{"formula": "WMo3S8", "sg": "Pmm2", "case": "+5.4% shear strain between [100] and [010]", "xc": "PBE+D3(BJ)", "energy relative to the unstrained cell [meV/atom]": 2.993, "shear stress [GPa]": 0.921}
{"formula": "Sn2FeMn5", "sg": "Amm2, no. 38", "xc": "r2SCAN", "net magnetic moment [μB/atom]": 2.19}
{"formula": "3R-CaSi2", "xc": "PBE", "density of states within about 0.2 eV of the Fermi level [states/eV per atom]": 0.235, "mean Fermi velocity [10⁵ m/s]": 4.038}
{"formula": "Cs2TiCl6", "sg": "Fm-3m", "xc": "TASK", "mean electron effective mass [m_e]": 3.75}
{"formula": "ordered Sc0.75Al0.25N", "sg": "P4/mmm, no. 123", "xc": "PBE+D3(BJ)-ATM", "remark": "doubtful: the gap is so narrow that the bands may be crossed or inverted", "calculated band gap [eV]": 0.11}
{"formula": "Cu2GePAs", "sg": "P4mm, no. 99", "xc": "WC", "density of states within about 0.2 eV of the Fermi level [states/eV per atom]": 0.357}
{"formula": "SnHg2PbO5", "sg": "P3m1, no. 156", "xc": "r2SCAN+D3(BJ)", "formation energy [eV/atom]": -0.82}
{"formula": "NiPd3Co4", "sg": "Amm2, no. 38", "xc": "PBE", "net magnetic moment [μB/atom]": 1.09}
{"formula": "BeCl2", "sg": "P-3m1, no. 164", "case": "-1.6% uniaxial strain along [1-100]", "xc": "GW (G0W0 from PBE)", "calculated smallest direct gap [eV]": 8.536}
{"formula": "anatase-type SnO2", "sg": "I41/amd", "case": "-1% uniaxial strain along [110]", "xc": "mBJ", "calculated band gap [eV]": 3.54, "expt.": "unstrained SnO2 (P42/mnm): band gap 3.6 eV (0 K)"}
{"formula": "HgSO4", "sg": "F-43m, no. 216", "xc": "PBE+D3(BJ)", "lowest optical phonon at the zone centre (negative if imaginary) [cm⁻¹]": -154.4}
{"formula": "WMoTe4", "case": "sheet", "xc": "PBEsol", "mean in-plane Young's modulus of the sheet [N/m]": 91.68}
{"formula": "Cr2WMoN2", "sg": "P4mm, no. 99", "xc": "PET-OMat-S (machine-learned potential)", "volume [Å³/atom]": 10.7}
{"formula": "Cr3C2N", "sg": "P-62m, no. 189", "case": "-1.6% biaxial strain in the (0001) plane", "xc": "PBE", "remark": "doubtful", "volume [Å³/atom]": 8.0}
{"formula": "ordered HgSe0.8Te0.2", "sg": "I-4m2, no. 119", "xc": "Stillinger-Weber (force field)", "lowest optical phonon at the zone centre (negative if imaginary) [cm⁻¹]": 33.05}
{"formula": "BiLiCd", "sg": "P4/nmm, no. 129", "xc": "PBEsol", "lowest optical phonon at the zone centre (negative if imaginary) [cm⁻¹]": 35.19}
{"formula": "CdPdMgCa2", "sg": "Imm2, no. 44", "xc": "PET-OMat-S (machine-learned potential)", "bulk modulus [GPa]": 40}
{"formula": "ReSSe", "sg": "P-6m2, no. 187", "xc": "PBE+D3(BJ)", "density [g/cm³]": 9.205, "mean distance to the nearest neighbour [Å]": 2.452, "lattice constant a [Å]": 3.149, "lattice constant c [Å]": 24.98, "mean distance from the Re site to its 6 nearest neighbours [Å]": 2.470}
{"formula": "PbHgSSe", "sg": "Pmm2", "xc": "PBEsol", "volume [Å³/atom]": 25.3}
{"formula": "MoW2O9", "sg": "P-3m1, no. 164", "case": "+2.4% biaxial strain in the (11-20) plane, other dimensions held", "xc": "PBEsol", "remark": "doubtful", "mean electron effective mass [m_e]": 0.22}
{"formula": "Co6FeMn", "sg": "P4/mmm, no. 123", "xc": "SevenNet-l3i5 (machine-learned potential)", "remark": "without LO-TO splitting", "highest zone-center phonon frequency [cm-1]": 295}
{"formula": "beta-Li3PO4", "sg": "Pmn21", "xc": "PET-OMAD-S (machine-learned potential)", "volume [Å³/atom]": 9.7, "expt.": "volume 9.72 Å³/atom (diffraction)"}
{"formula": "Au2Hf", "sg": "I4/mmm, no. 139", "xc": "PBEsol", "formation energy [eV/atom]": -0.63}
{"formula": "WSeTe", "case": "sheet, -1.2% biaxial strain in its plane", "xc": "HSE06@PBE", "calculated smallest direct gap [eV]": 1.794}
{"formula": "ordered Ge2.5Si0.5C", "sg": "R3m, no. 160", "case": "-1% biaxial strain in the (0001) plane", "xc": "r2SCAN", "density of states within about 0.2 eV of the Fermi level [states/eV per atom]": 0.102}
{"formula": "HfSTe", "case": "two-dimensional (2D) nanosheet, +0.75% biaxial strain in its plane", "xc": "PBEsol", "electron affinity [eV]": 5.32}
{"formula": "CoGe3", "sg": "P42/mnm", "xc": "PBE", "density of states within about 0.4 eV of the Fermi level [states/eV per atom]": 0.527}
{"formula": "Ge2SbScSe5", "case": "sheet, -1% biaxial strain in its plane", "xc": "HSE06", "remark": "doubtful", "electron affinity [eV]": 3.79}
{"formula": "HfTi2O5", "sg": "Cm, no. 8", "xc": "GFN1-xTB (tight binding)", "density of states within about 0.4 eV of the Fermi level [states/eV per atom]": 0.916}
{"formula": "HfSiO4", "sg": "P-421m, no. 113", "case": "at 2.5 GPa", "xc": "r2SCAN", "change in volume [%]": -0.980}
{"formula": "NiCoTe2", "sg": "P-3m1, no. 164", "case": "-1% uniaxial strain along [0001]", "xc": "PBE", "remark": "without LO-TO splitting", "highest zone-center phonon frequency [cm-1]": 217}
{"formula": "Janus SnSSe", "sg": "P3m1", "xc": "PBE+D3(BJ)", "lattice constant a [Å]": 3.754, "lattice constant c [Å]": 5.909, "density [g/cm³]": 5.291, "mean distance to the nearest neighbour [Å]": 2.643, "shortest distance from Se to its first shell of neighbours [Å]": 2.700, "longest distance from Se to its first shell of neighbours [Å]": 2.700}